According to r2SCAN+D3(BJ), Nb2W2S5TeSe2 in Pm has a ΔE_mix vs. Pm Nb2W2S5Se3 and Pm Nb2W2S5Te3 of -1.182 meV per atom.

When ZnSiP2 (I-42d) is measured, a = 5.4, c = 10.44 Å and the density is 3.35 g/cm³ (298 K, pycnometry). According to r2SCAN, chalcopyrite zinc silicon phosphide in I-42d, #122 has a lattice parameter a of 5.373 Å, a unit cell dimension c of 10.46 Å, a ρ_calc of 3.420 g/cc, an average nearest-neighbor distance ⟨dNN⟩ of 2.280 Å and a smallest interatomic separation of 2.253 Å.

At the PBE level, the (11-20) face of ordered Al0.5Ga0.5N in P3m1, #156 (slab thickness = 7.9 Å) shows an ionization energy of 5.70 eV.

According to WC, the (110) face of V2N (divanadium nitride) in I41/amd, #141 (slab thickness = 7.0 Å) (remark: doubtful: it includes the strain energy of another functional's geometry) has a surface formation energy of 3.07 J/m².